{"formula": "Ga₄AlN₅", "sg": "Imm2, orthorhombic", "case": "carbon-on-nitrogen substitution (C_N) (next to 4 Ga), 1 in 25", "expt.": "Al0.2Ga0.8N (alloy, P63mc): band gap 3.81 eV (film, photoluminescence peak)", "xc": "DFT-PBEsol", "calculated widest gap near the Fermi level [eV]": 1.878, "calculated gap between filled and empty levels [eV]": 0.000}
{"formula": "Ba₂OsHO₆", "sg": "Cm, monoclinic", "case": "neutral oxygen-site vacancy (V_O) (site 5 of 5), 30-atom cell", "xc": "WC", "remark": "not the ground state", "net spin moment of the cell [μB]": 3, "largest spin moment on one atom [μB]": 0.985}
{"formula": "Rh₂Au₃Zn₄", "sg": "P3̄m1, trigonal", "xc": "SevenNet-l3i5 (machine-learned potential)", "volume [Å³ per atom]": 15.2}
{"formula": "FeCo₈", "sg": "I4/mmm, tetragonal", "xc": "optPBE-vdW", "density of states within about 0.2 eV of the Fermi level [states/eV per atom]": 1.064, "spin polarisation near the Fermi level [%]": -71.07, "largest spin moment on one atom [μB]": 2.531}
{"formula": "Mg2LaPd2", "sg": "I4/mmm", "case": "(100) surface, 6.2 Å film", "xc": "optB88-vdW", "calculated band gap [eV]": 0.00}
{"formula": "La2H2Cl3I", "sg": "P3m1", "case": "Br substituting for Cl (site 2 of 3), 1 in 12", "xc": "r2SCAN+D3(BJ)", "substitution energy [eV]": 0.36}
{"formula": "WSTe(001) surface", "sg": "F4̄3m, cubic", "case": "15.2 Å film", "xc": "PET-OMAD-S (machine-learned potential)", "surface energy [J/m²]": 0.63}
{"formula": "UMoC₂(100) surface", "sg": "Pnma, orthorhombic", "case": "11.2 Å film", "xc": "SCAN+rVV10", "remark": "doubtful: it includes the strain energy of another functional's geometry", "surface energy [J/m²]": 3.76}